lithium niobite (P6$_3$/mmc, hexagonal) / r2SCAN meta-GGA / static permittivity behind the polarons: 14.8 / mean energy of the longitudinal polar phonons: 64 meV
(102)-oriented Zn$_2$OSe surface (I-42d, tetragonal) / r2SCAN meta-GGA / ionization energy: 5.9 eV
Mn$_6$Fe$_7$ (C2/m, monoclinic) / r2SCAN meta-GGA / shear modulus: 76 GPa / Young's modulus: 184 GPa
Mn$_3$Al$_2$Ge (P4/mmm, tetragonal) / r2SCAN meta-GGA / shear modulus: 55 GPa / Young's modulus: 138 GPa
LaNi3Cu2 (P6/mmm), (20-21) surface, no spin / DFT (PBEsol) / surface energy: 1.8 J/m2
Sc$_5$SbAs$_2$ (Pnma, orthorhombic) / r2SCAN+rVV10 / density: 4.91 g/cm³ / energy above competing phases: 100 meV/atom / cohesive energy: 4.84 eV/atom / states at Fermi level: 0.56 per eV per atom
Ba$_4$InSbO$_8$ (Cmmm, orthorhombic) / HSE06 hybrid DFT / computed band gap: 4.2 eV
pyrochlore La2Hf2O7 (Fd-3m), interstitial Co / the study of a defect (r2SCAN, against HSE06's band edges) / defect's formation energy in mid-gap, under the growth that favours it: 2.41 eV / interstitial's formation energy in mid-gap, from its element: 2.41 eV
Ruddlesden-Popper distrontium titanate (I4/mmm, tetragonal) / HSE06 hybrid DFT / computed least direct gap: 3.72 eV
Y2Ni5Si3 (Ibam), compare: elements / DFT (PBEsol) / volume in PBEsol: 14.38 Å³ per atom / formation energy in PBEsol: -0.764 eV per atom / largest moment on an atom in PBEsol: 0.00 μB
CrSe2 (P-3m1) / vdW-DF-cx / volume: 19 Å³/atom
zinc monoselenide (P6$_3$mc, hexagonal) / r2SCAN+rVV10 / formation energy: -0.8 eV/atom; vs experiment: ZnSe (F-43m): formation enthalpy -164 kJ/mol, or -0.8499 eV/atom (experimental value from handbooks)
sylvanite AgAuTe$_4$ / r2SCAN meta-GGA / volume: 29 Å³/atom; vs experiment: volume 27.81 Å³/atom (diffraction)
(101)-oriented ZrFeSi surface (Pnma, orthorhombic) / r2SCAN meta-GGA (remark: on (101), next to Fe and Zr) / energy of H2's fragments side by side in r2SCAN: -2.31 eV
ZrTiGe (I4/mmm) / r2SCAN meta-GGA / computed band gap: 0.0 eV
(10-14)-oriented ZrTaC$_2$ surface (R-3m, rhombohedral) / r2SCAN meta-GGA / adsorption energy of O by r2SCAN: -0.045 eV
ScCu$_2$ (I4/mmm, tetragonal) / r2SCAN meta-GGA / density: 6.42 g/cm³ / energy above competing phases: -6 meV/atom / cohesive energy: 4.18 eV/atom / states at Fermi level: 0.36 per eV per atom
ordered Mg$_{0.75}$Zn$_{0.25}$S (Pmn2$_1$, orthorhombic) / HSE06 hybrid DFT / computed band gap: 4.3 eV
Hf3SnO8 (P2) / HSE06 hybrid DFT / computed least direct gap: 5.65 eV / density: 8.90 g/cm³ / energy above competing phases: 31 meV/atom
CdGeAsP (I2$_1$2$_1$2$_1$, orthorhombic) / r2SCAN meta-GGA / density: 5.07 g/cm³ / energy above competing phases: 5 meV/atom / cohesive energy: 2.95 eV/atom
Ho$_2$Te$_5$ (Cmcm, orthorhombic) / r2SCAN+D4 / shear modulus: 25 GPa / Young's modulus: 65 GPa
Pt$_3$Ge$_2$ (Pnma, orthorhombic), Zn interstitial defect / r2SCAN meta-GGA (remark: with one Pt atom pushed out of its site) / voltage for one added Zn atom: -0.31 V / volume that one added Zn atom takes up: 15.0 Å³
GeAs$_2$Te$_4$ (R-3m, rhombohedral) / G₀W₀@r2SCAN (with r2SCAN's spin-orbit coupling added) / computed least direct gap by G0W0 with spin-orbit coupling: 0.42 eV / computed excess of the least direct gap over the band gap by G0W0 with spin-orbit coupling: 0.14 eV
(0001)-oriented Gd$_6$WO$_{12}$ surface (R-3, rhombohedral) / r2SCAN meta-GGA (remark: with the H2O split) / adsorption energy of H2O on a metal or metalloid ion: -1.46 eV / adsorption energy of CO on a metal or metalloid ion less that of H2O: 1.16 eV
BaBiO2Cl (Cmcm) / DD-r2SCANH with spin-orbit coupling / excess of the least direct gap over the band gap by DD-r2SCANH: 0.03 eV
FeRh5Ga4 (P4/mmm) / r2SCAN+rVV10 / net magnetic moment: 0.0 μB/atom
C$_6$N$_4$S$_2$Cl$_2$ (P2$_1$/c, monoclinic) / r2SCAN+rVV10 / lattice energy: 130.5 kJ/mol
AgCuGeSe$_3$ (Cc, monoclinic) / r2SCAN meta-GGA / volume: 24 Å³/atom
Cr$_6$Ni$_{16}$Si$_7$ (Fm-3m, cubic) / r2SCAN meta-GGA / formation energy: -0.4 eV/atom
(001)-oriented La$_3$BiO$_2$ surface (C2/m, monoclinic) / r2SCAN+rVV10 / surface energy: 0.6 J/m2
Ca$_2$Mg$_2$Ga$_{15}$ (R-3m, rhombohedral) / r2SCAN meta-GGA / net magnetic moment: 0.0 μB/atom
HgBe15Te8S8 (C2) / r2SCANh / volume: 19 Å³/atom